Calculated properties

crystal	space group	case	functional	calculated bandgap [eV]	experiment
TiWNb₂Si₄	Pmm2	-	HSE12	0.00	-
perovskite YLaO₃	-	+1.2% equibiaxial strain in (001)	r²SCAN	4.97	-
Sn3VS7Te	P3m1	on the lattice of Sn3ZrS7Te	HSE06+D3(BJ)	0.00	-
Sr2CdI6	C2/m	-	LDA	2.10	-
Mo3S3Se2Te	Cm	-0.75% biaxial strain in the (001) plane	LDA	0.83	-
Na4InI5	Immm	on the lattice of Na4AgI5	PBEsol	1.94	-
LaAlO3	Imma	-	vdW-DF3-opt1	3.76	LaAlO3 (amorphous): band gap 5.6 eV
SnBa₂SbO₆	Fm3̄m	-	PBEsol	0.00	-
Mg₂BaO₃	Immm	under 4 GPa pressure	HSE06	4.74	-
BaSb₂O₆	Pbam	-	r²SCAN	1.47	-
CuNb₄	Fmmm	-	HSE06	0.00	-
2H-MoTe₂	P6₃/mmc	shear strain of +1.2% between the [112̄0] and [0001] directions	HISS+SOC	1.14	unstrained MoTe2 (2H, P63/mmc): band gap 1.0 eV